We ran r2SCAN on a 2D slab of HfSSe [Cm] (1 monolayer) and found that its calculated Eg^dir is 1.185 eV.
When the (010) surface plane of Li2NbO6Sb [Amm2] (13.3 Å slab) is calculated with PW91, the calculated Eg^dir is 1.564 eV.
When a 2D slab of In6SSe3Te2 [Cm] (1 monolayer) is calculated with r²SCAN+D3(BJ), the calculated Eg^dir is 2.006 eV.
Experiment gives bulk BaS (NaCl type, Fm-3m) a smallest direct gap of 3.94 eV (single crystal, 2 K, direct gap at X point). When the (110) surface plane of rock-salt barium sulfide (15.7 Å slab) is calculated with HSE06, the calculated Eg^dir is 2.596 eV.
When CuInSe2 (I-42d) is measured, the band gap is 1.0 eV. We ran HSEsol on chalcopyrite CuInSe2 [I-42d] and found that its calculated Eg^dir is 0.667 eV.
Measurements on SnS2 (P-3m1) find a smallest direct gap of 2.88 eV (optical measurement). When 2H-SnS2 [P-3m1] is calculated with LDA, the calculated Eg^dir is 1.454 eV.
When bulk CuGaSe2 (chalcopyrite, I-42d) is measured, the band gap is 1.68 eV. We ran r²SCAN+D3(BJ) on the (110) surface of chalcopyrite CuGaSe2 [I-42d] (10.0 Å film) and found that its calculated Eg^dir is 1.170 eV.
When the (110) surface plane of Al3PSb2 [Cmc2_1] (12.5 Å slab) is calculated with HSE06, the calculated Eg^dir is 1.945 eV.
When the (11-20) surface plane of ordered Li2S0.5Se0.5 [R-3m] (6.2 Å slab) is calculated with HSE06, the calculated Eg^dir is 3.871 eV.
We ran PBE0@PBE on a sheet of InGaS2 [R3m] (3 layers) and found that its calculated Eg^dir is 2.499 eV.
When ordered AlAs0.75Sb0.25 [Cm] is calculated with HSE06@PBE, the calculated Eg^dir is 1.776 eV.
Measurements on bulk Bi2SeTe2 (kawazulite, rhombohedral tetradymite-type, R-3m) find a band gap of 0.3 eV (single crystal, 295 K, infrared reflectance with Kramers-Kronig analysis). When a 2D slab of Bi2SeTe2 [R-3m] (1 monolayer) is calculated with HSE06@PBE, the calculated Eg^dir is 1.707 eV.
When AlInO3 [C2/m] is calculated with PBE0@PBE, the calculated Eg^dir is 5.189 eV.
When the (11-20) surface plane of CGeSn2 [P3m1] (7.9 Å slab) is calculated with SCAN, the calculated Eg^dir is 0.620 eV.
When aluminum niobate [Pbcn] is calculated with revPBE, the calculated Eg^dir is 2.804 eV.
We ran HSE06@PBE on the (100) surface plane of AsGa6P3Sb2 [C2] (6.1 Å slab) and found that its calculated Eg^dir is 1.043 eV.
Experimentally, AlN (F-43m) has a smallest direct gap of 5.93 eV (film, spectroscopic ellipsometry). We ran HSE06@PBE on the (110) surface of AlN [F-43m] (9.3 Å film) and found that its calculated Eg^dir is 4.209 eV.
When the (110) surface of YScN2 [P4/mmm] (14.2 Å film) is calculated with HSE06, the calculated Eg^dir is 1.056 eV.
We ran HSE06@PBE on a (001) film of HfO2 (about 10 Å thick) and found that its calculated Eg^dir is 5.469 eV.
When a sheet of SnGeF4 [P21] (1 layer) is calculated with r²SCAN+rVV10+SOC, the calculated Eg^dir is 4.446 eV.
We ran HSE06@PBE on the (010) surface plane of ordered Hf0.5Zr0.5O2 [P2_1/m] (7.2 Å slab) and found that its calculated Eg^dir is 5.575 eV.
When a sheet of MgSn5O6 [Pmm2] (1 layer) is calculated with HSE06@PBE, the calculated Eg^dir is 3.697 eV.
We ran PBE on the (11-20) surface plane of AlAsGa2P2 [P3m1] (5.9 Å slab) and found that its calculated Eg^dir is 0.627 eV.
When the (11-20) surface plane of scandium aluminate [R3c] (7.7 Å slab) is calculated with r²SCAN0, the calculated Eg^dir is 6.473 eV.
We ran HSE06 on the (010) surface plane of scandium tantalate [P-1] (5.1 Å slab) and found that its calculated Eg^dir is 3.587 eV.
When the (100) surface of SnGeO4 [Pmn21] (4.6 Å film) is calculated with PBEsol+D3(BJ) (remark: doubtful: the gap is so narrow that the bands may be crossed or inverted), the calculated Eg^dir is 0.078 eV.
As measured, bulk GaAs (zincblende, F-43m) has a band gap of 1.42 eV (297 K, earlier measurement quoted from literature). We ran PBEsol+D3 on the (0001) surface of GaAs [R-3m] (6.7 Å film) and found that its calculated Eg^dir is 1.122 eV.
When a 2D slab of In6S3Se2Te [Cm] (1 monolayer) is calculated with PBE+D3(BJ), the calculated Eg^dir is 1.558 eV.
When a 2D slab of Hf2S4Se2Zr [C2/m] (1 monolayer) is calculated with HSE06@PBE, the calculated Eg^dir is 1.975 eV.
We ran HSE06@PBE on the (100) surface of CsCNS [Pnma] (11.9 Å film) and found that its calculated Eg^dir is 5.168 eV.
We ran HSE06@PBE on the (100) surface plane of MgNbO6Ta [P-42_1m] (7.1 Å slab) (remark: doubtful: the step to a band edge, which was taken from another method's bands, may not hold here) and found that its calculated Eg^dir is 4.876 eV.
When GaAlO3 (alloy, R-3c) is measured, the band gap is 6.45 eV (film, XPS energy-loss onset). When the (100) surface of monoclinic GaAlO3 [C2/m] (17.5 Å film) is calculated with HSE06@PBE, the calculated Eg^dir is 5.020 eV.